Simulation summary

rhombohedral ordered Hg0.4Cd0.6S0.8Se0.2 in R3m, rhombohedral, ε_biax = +2% in the (0001) plane by GGA-PBEsol → calculated Eg 0.00 eV
rhombohedral Al2B3N5 in R3m, rhombohedral, P = 5 GPa by evGW0@PBEsol → calculated Eg 4.14 eV
fluorite-type CoSi2, ε_biax = +1% in the (001) plane by HSE06 hybrid DFT → calculated Eg 0.00 eV
monoclinic MgSiN2 in Cm, monoclinic by r2SCAN meta-GGA → calculated Eg 3.06 eV [expt.: MgSiN2 (wurtzite-type superstructure, orthorhombic, Pna21): band gap = 5.6 eV (powder, X-ray absorption and emission spectroscopy)]
orthorhombic ZnCaBaAs2 in Cmc21, orthorhombic by AK13 → calculated Eg 1.46 eV
trigonal Al2MoTi5C4 in P3m1, trigonal by HSE12s → calculated Eg 0.00 eV
tetragonal PtPdTi2Ge2 in P-4m2, tetragonal by r²SCAN+SOC → calculated Eg 0.79 eV
SnP in C2/m by RS-DDH → calculated Eg 0.59 eV
SbAuNiSn in P3m1 by DFT-LDA → calculated Eg 0.00 eV
tetragonal GaZn2CuTe4 in I-42m, tetragonal, ε_biax = +1.6% in the (100) plane by HSE06 hybrid DFT → calculated Eg 1.55 eV
tetragonal ordered In0.5Al0.5P in P-4m2, tetragonal, +3% equibiaxial strain in (001), other strain components zero by GGA-PBEsol → calculated Eg 1.34 eV [expt.: In0.5Al0.5P (zincblende random alloy, F-43m): smallest direct gap = 2.6 eV (film, low-temperature optical absorption)]
cubic SnNiNb in F-43m, cubic, P = 3 GPa by HSE06 hybrid DFT → calculated Eg 0.00 eV
orthorhombic MgCa3C8 in Immm, orthorhombic by HSE06 hybrid DFT → calculated Eg 3.17 eV
tetragonal Y2SeOF2 in P4mm, tetragonal by HSE06 hybrid DFT → calculated Eg 2.29 eV
cubic BaNaAs in F-43m, cubic by optB88-vdW → calculated Eg 0.90 eV
InGaZnO4 in R3m, -3% uniaxial strain along [11-20] by HSE06 hybrid DFT → calculated Eg 2.98 eV [expt.: unstrained InGaZnO4 (R-3m): band gap = 3.27 eV (powder, optical gap)]
orthorhombic InCaCl3 in Cmcm, orthorhombic by HSE12+SOC → calculated Eg 4.48 eV
rhombohedral Al3BAs4 in R3m, rhombohedral by PBE0 → calculated Eg 1.88 eV
tetragonal Cu2AgPSe4 in I-42m, tetragonal by HSE06 hybrid DFT → calculated Eg 1.25 eV
orthorhombic AgK2Sb in Cmcm, orthorhombic, under uniaxial strain of -1.5% in the [100] direction by B3PW91 → calculated Eg 2.12 eV
monoclinic In2CdCo6Sc3 in C2/m, monoclinic by HSE06 hybrid DFT → calculated Eg 0.00 eV
Ga6AlN7 in R3m by LMBJ → calculated Eg 3.14 eV
tetragonal Pd2TiSb in P4/mmm, tetragonal by HISS → calculated Eg 0.00 eV
TaZr2TiN4 in Pmm2 by HSE06 hybrid DFT → calculated Eg 0.00 eV